{"formula": "CdHgSTe", "sg": "P3m1", "case": "+0.8% biaxial strain in the (0001) plane", "xc": "DFT-r2SCAN", "calculated band gap [eV]": 0.00}
{"formula": "FePtPdNi", "sg": "No. 47", "xc": "DFT-PBE", "longest distance from Pd to its first shell of neighbours [Å]": 2.728}
{"formula": "silver monoiodide", "sg": "No. 225", "xc": "GW (G0W0 from LDA)", "calculated band gap [eV]": 1.81, "experiment": "AgI (P63mc): band gap = 2.8 eV"}
{"formula": "Pt2PdNiSi4", "sg": "No. 6", "xc": "WC", "density of states within about 0.2 eV of the Fermi level [states/eV per atom]": 0.259}
{"formula": "CoSnH3", "sg": "No. 63", "xc": "rev-vdW-DF2", "energy of formation [eV/atom]": 0.20}
{"formula": "ScIn3Al2N6", "sg": "No. 156", "case": "+4.5% uniaxial deformation along [0001], cell otherwise fixed", "xc": "DFT-PBEsol", "energy relative to the unstrained cell [meV/atom]": 21.86, "uniaxial stress, positive in tension [GPa]": 11.49}
{"formula": "Hf5CN4", "sg": "R-3m", "xc": "WC", "density of states within about 0.2 eV of the Fermi level [states/eV per atom]": 0.293}
{"formula": "SnSi7", "sg": "R3", "case": "at 3 GPa", "xc": "DFT-PBEsol", "lattice constant a [Å]": 9.541, "lattice constant c [Å]": 5.641, "density [g/cm³]": 3.532, "mean distance to the nearest neighbour [Å]": 2.362, "shortest distance from Si to its first shell of neighbours [Å]": 2.319, "longest distance from Si to its first shell of neighbours [Å]": 2.786}
{"formula": "zirconium disulphide", "sg": "No. 164", "case": "constrained to the TiS2 lattice", "xc": "PBE+D3(BJ)", "mean distance to the nearest neighbour [Å]": 2.495, "mean distance from the Zr site to its 6 nearest neighbours [Å]": 2.495}
{"formula": "LaY2ScO6", "sg": "P3m1", "xc": "revPBE", "calculated smallest direct gap [eV]": 3.762}
{"formula": "Y3Sc4GaN8", "sg": "No. 47", "case": "ε_[100] = -1%, uniaxial", "xc": "DFT-r2SCAN", "volume [Å³/atom]": 12.4}
{"formula": "gallium monotelluride", "case": "nanosheet", "xc": "DFT-r2SCAN", "electron affinity [eV]": 3.71}
{"formula": "gallium sesquioxide", "sg": "No. 148", "case": "constrained to the Al2O3 lattice", "xc": "AM05", "calculated band gap [eV]": 3.96, "experiment": "unstrained Ga2O3 (C2/m): band gap = 4.9 eV (direct)"}
{"formula": "Fe2RhCo", "sg": "No. 65", "xc": "DFT-PBEsol", "longest distance from Rh to its first shell of neighbours [Å]": 2.876}
{"formula": "SrSnO3", "sg": "P4/mbm", "xc": "DFT-PBE", "hole mass (harmonic mean over directions) [m_e]": 1.020}
{"formula": "CaCu5-type lanthanum pentanickel", "xc": "DFT-PBE", "lattice constant a [Å]": 5.000, "lattice constant c [Å]": 3.983, "density [g/cm³]": 8.328, "mean distance to the nearest neighbour [Å]": 2.531, "experiment": "a = 5.017, c = 3.982 Å, density = 8.3 g/cm³"}
{"formula": "Ta6VSiC4", "sg": "No. 187", "xc": "DFT-PBEsol", "volume [Å³/atom]": 12.8}
{"formula": "copper antimony disulphide", "sg": "No. 156", "xc": "DFT (LDA)", "volume [Å³/atom]": 20.8, "experiment": "CuSbS2 (Pnma): volume = 20.70 Å³/atom (diffraction)"}
{"formula": "Pb2SiC", "sg": "No. 25", "xc": "DFT-PBE", "volume [Å³/atom]": 24.4}
{"formula": "SnHfSiO6", "sg": "No. 17", "case": "P2221 ordering, 0% unlike pairs", "xc": "revPBE", "energy relative to the P2 order [meV/atom]": 5.802}
{"formula": "BaHfZn2", "sg": "No. 123", "case": "ε_[110] = +2%, uniaxial", "xc": "DFT-PBEsol", "lowest optical phonon at the zone centre (negative if imaginary) [cm⁻¹]": 63.58}
{"formula": "TiReS2Se2", "case": "sheet", "xc": "DFT (LDA)", "remark": "doubtful", "work function [eV]": 5.77}
{"formula": "ZrAlB4", "sg": "No. 47", "xc": "PET-OMat-S (machine-learned potential)", "energy of formation [eV/atom]": -0.44}
{"formula": "AlGa2SbAs2", "sg": "No. 156", "case": "(10-10) biaxial strain, ε = +2%", "xc": "PET-MAD-S 1.6 (machine-learned potential)", "energy relative to the unstrained cell [meV/atom]": 7.602, "mean in-plane stress, positive in tension [GPa]": 2.387}
{"formula": "gold sesquioxide", "sg": "No. 43", "xc": "DFT-PBEsol", "volume [Å³/atom]": 13.1, "experiment": "volume = 12.95 Å³/atom (diffraction)"}
{"formula": "SiC", "sg": "P3m1", "xc": "PW91", "remark": "doubtful: it includes the strain energy of another functional's geometry", "energy relative to the P63mc structure [meV/atom]": 0.85}
{"formula": "rock salt lead monoselenide", "sg": "No. 225", "case": "at 1 gigapascals", "xc": "r2SCAN+rVV10", "calculated band gap [eV]": 0.52, "experiment": "PbSe (Fm-3m) at ambient pressure: band gap = 0.26 eV (295 K, optical absorption edge)"}
{"formula": "ordered Ti0.25Zr0.75O2", "sg": "No. 25", "xc": "SevenNet-l3i5 (machine-learned potential)", "energy of formation [eV/atom]": -3.18}
{"formula": "MnPtAgPb", "sg": "F-43m", "xc": "DFT-PBEsol", "density [g/cm³]": 13.22, "mean distance to the nearest neighbour [Å]": 2.846, "lattice constant a [Å]": 6.572, "mean distance from the Pb site to its 8 nearest neighbours [Å]": 2.846}
{"formula": "ordered PtGe0.25Si0.75", "sg": "No. 6", "case": "constrained to the Ni4GeSi3 lattice", "xc": "DFT-PBEsol", "mean distance to the nearest neighbour [Å]": 2.323, "mean distance from the Pt site to its 10 nearest neighbours [Å]": 2.487}
{"formula": "ordered Si0.5Ge0.5", "sg": "No. 156", "case": "+2% uniaxial deformation along [0001], cell otherwise fixed", "xc": "Tersoff (force field)", "remark": "without LO-TO splitting", "top optical phonon [cm-1]": 492, "experiment": "Si0.5Ge0.5 (diamond-type random alloy, Fd-3m): highest zone-centre phonon = 490 cm⁻¹ (film, 300 K, Raman scattering)"}
{"formula": "ZrO2", "sg": "P42/nmc", "xc": "DFT-PBE", "lattice constant a [Å]": 3.623, "lattice constant c [Å]": 5.280, "density [g/cm³]": 5.905, "mean distance to the nearest neighbour [Å]": 2.080, "shortest distance from O to its first shell of neighbours [Å]": 2.080, "longest distance from O to its first shell of neighbours [Å]": 2.080, "experiment": "a = 3.592, c = 5.179 Å (diffraction), density = 6.1 g/cm³ (tetragonal)"}